DFT results

orthorhombic Ca2Si
functional: r²SCAN
enthalpy of formation: -0.5 eV per atom
lab value: formation enthalpy = -168 kJ/mol (powder, 298 K, Knudsen effusion mass spectrometry and microbalance)

Nb3Mn3C [I41md, no. 109]
functional: r²SCAN
highest magnetic moment on any atom: 3.36 μ_B
volume magnetization μ_0M: 0.26 T
absolute value of the spin polarization at E_F: 11 %
energy of the lowest non-ferromagnetic order relative to the ferromagnetic state: -135 meV per magnetic atom

Ta3Mn7FeAl [P3m1, no. 156]
functional: r²SCAN
mean atomic volume: 14 A^3/atom

K2Ca3Si3O10 [P-1, no. 2]
functional: HSE
magnetic moment: 0.0 μB/atom

Ruddlesden–Popper Sr4V3O10
functional: r²SCAN
bulk modulus B_0: 170 GPa

MgV3O8 [C2/m, no. 12]
functional: r2SCAN+U
computed minimum direct band gap: 1.19 eV

Mg2NbN3 [C2/c, no. 15]
functional: AFQMC on cohesion (with the RPA's size correction)
AFQMC atomization energy per atom: 5.342 eV per atom
relative correlation contribution to the cohesive energy: 46 %

Cu2Al2SeS3 [C2, no. 5], (20-1) facet
functional: r²SCAN
surface energy per unit area: 0.6 J m-2

Mn7F16 [R-3]
functional: r2SCAN+U
bulk modulus B_0: 70 GPa

InSbTe3 [R3m, no. 160]
functional: HSE
computed minimum direct band gap: 0.87 eV
computed E_gap with SO coupling: 0.15 eV

TaCuAl [Amm2, no. 38]
functional: r²SCAN
calculated density: 10.47 g cm⁻³
formation energy with respect to competing phases: 36 meV per atom
energy of cohesion: 5.44 eV per atom
DOS at E_F: 0.40 per eV per atom

Ca3N2 [P-3m1, no. 164]
functional: r²SCAN
bulk modulus B_0: 69 GPa

CaCl2 [Pbcn, no. 60]
functional: r²SCAN
modulus of rigidity: 12 GPa
modulus of elasticity: 32 GPa

Mn2FeNbO6 [R3]
functional: r2SCAN+U, by a search for non-collinear orders
total magnetic moment allowing for noncollinear order: 0.00 μB per formula unit

Hg2BeTe3 [Imm2, no. 44]
functional: r²SCAN
magnetic moment: 0.0 μB/atom

BaMg2P2 [P-3m1, no. 164]
functional: AFQMC on cohesion (with the RPA's size correction)
AFQMC atomization energy per atom: 3.565 eV per atom
relative correlation contribution to the cohesive energy: 39 %

laitakarite (Bi4Se3)
functional: r2SCAN+rVV10
calculated density: 8.28 g cm⁻³
formation energy with respect to competing phases: 5 meV per atom
energy of cohesion: 2.90 eV per atom
DOS at E_F: 0.05 per eV per atom

SrScPt [P4/nmm, no. 129]
functional: r2SCAN+rVV10
enthalpy of formation: -0.9 eV per atom

AlPS4 [P-42c, no. 112]
functional: HSE
computed electronic band gap: 3.7 eV

defect chalcopyrite MnGa2Se4
functional: HSE
computed electronic band gap: 2.7 eV
lab value: band gap = 2.5 eV (single crystal, 298 K, optical absorption edge)

CdInAlSe4 [I-4, no. 82]
functional: HSE
computed electronic band gap: 2.4 eV

Mg3HfCu8 [P3m1, no. 156]
functional: r²SCAN
mean atomic volume: 14 A^3/atom

Ni9O10 [P-1, no. 2], (10-3) facet
functional: r²SCAN
VBM depth below vacuum: 5.0 eV

Fe3Ir8 [C2/m], (31-2) surface
functional: r2SCAN+rVV10
surface energy per unit area: 2.8 J m-2